First-principles data

[PBE] Ca2TiSiO6 (space group P4/mmm, #123), -2.25% strain along the [001] axis, no transverse cell relaxation: theoretical minimum direct band gap = 2.396 eV
[r2SCAN+D4] In5PAs4 (space group Cm, #8): theoretical minimum direct band gap = 0.252 eV
[LDA] WCrO4 (space group Immm, #71), +3% [001]/[010] shear strain: average DOS within approximately ±0.4 eV of the Fermi level = 0.216 states/eV per atom, max. atomic spin moment ms = 2.505 Bohr magnetons
[MACE-MPA-0 (machine-learned potential)] Sr2HfTiO6 (space group Amm2, #38) (remark: without LO-TO splitting): highest Γ-point phonon frequency = 778 cm^-1
[MACE-MPA-0+D3(BJ) (machine-learned potential)] CdBiO2Cl (space group P21/m, #11), -0.5% uniaxial strain parallel to [001]: strain energy per atom = 0.113 meV atom⁻¹, longitudinal stress in uniaxial tension (+) or compression (−) = -0.381 GPa
[HSEsol] In3GaP4 (space group Pm): theoretical minimum direct band gap = 1.229 eV; vs measured: In0.75Ga0.25P (P63mc): band gap = 1.6 eV (nanostructure, 10 K, photoluminescence assigned to band-to-band emission)
[PET-OMat-S (machine-learned potential)] SnC (space group P63mc, #186), +3% uniaxial strain parallel to [1-100]: volume per atom = 16.7 Å3/atom
[r2SCAN] hexagonal close-packed Pd (remark: without LO-TO splitting): highest Γ-point phonon frequency = 213 cm^-1
[HSE06@PBE] HfS2, atomically thin sheet: theoretical energy band gap = 2.24 eV
[LDA] MoSbI (space group P-6m2, #187), external pressure of 1.5 GPa: average DOS within approximately ±0.2 eV of the Fermi level = 0.931 states/eV per atom
[PBE+D3] Bi3Te2S (space group P-3m1, #164): volume per atom = 32.3 Å3/atom
[LDA] MgO, atomically thin sheet: ionization potential (IP) = 5.45 eV
[revPBE] SnSrTi2O6 (space group Amm2, #38): hole effective mass (harmonic mean over directions) = 1.700 m_0
[PBEsol] HfPtS2Se2, atomically thin sheet, isotropic in-plane strain of +3.2%: theoretical energy band gap = 0.68 eV
[RPBE] Ag5NiSn2 (space group Pmm2, #25): average DOS within approximately ±0.2 eV of the Fermi level = 0.391 states/eV per atom
[r2SCAN] MoAlB MAB phase (space group Cmcm, #63), external pressure of 5 GPa: longest Al bond length in the first coordination shell = 2.290 Å, relative volume variation = -2.105 %
[LDA] Mn6PtNiN2 (space group P4/mmm, #123): density = 10.34 g/cm³, average nearest-neighbor distance = 1.976 Å, a = 3.664 Å, length of lattice vector c = 7.317 Å, average Pt-site bond length (12 nearest neighbors) = 2.612 Å
[r2SCAN] VMoN2 (space group P-3m1): average DOS within approximately ±0.2 eV of the Fermi level = 0.479 states/eV per atom, mean magnitude of the group velocity on the Fermi surface = 4.912 10⁵ m/s
[HSE06@PBE] MgZnSi2O6 (space group C2/c, #15): theoretical minimum direct band gap = 6.049 eV
[WC] Co5Ni2SiGe3 (space group P-6m2, #187): theoretical energy band gap = 0.00 eV
[EAM (force field)] ZrTaCu2 (space group P4mm, #99), (001) biaxial strain, ε = +3%: volume per atom = 15.7 Å3/atom
[PET-OMAD-S (machine-learned potential)] Mo2S3Te (space group P-3m1), P3m1 order with 5% unlike pairs (remark: doubtful: it includes the strain energy of another functional's geometry): E_rel (reference: P3m1 ordering, 14% unlike pairs) = 7.076 meV atom⁻¹
[LDA] B2 CoGa (space group Pm-3m): average DOS within approximately ±0.2 eV of the Fermi level = 0.646 states/eV per atom, mean magnitude of the group velocity on the Fermi surface = 2.664 10⁵ m/s, direction-averaged Drude plasma frequency = 4.159 eV, (ρλ)_avg over directions = 13.73 10⁻¹⁶ Ω m²
[PBEsol] Al3NPSb (space group P3m1), +3% uniaxial strain along [11-20], other dimensions held: average nearest-neighbor distance = 2.179 Å, smallest first-neighbour distance of aluminum = 1.867 Å, longest Al bond length in the first coordination shell = 2.395 Å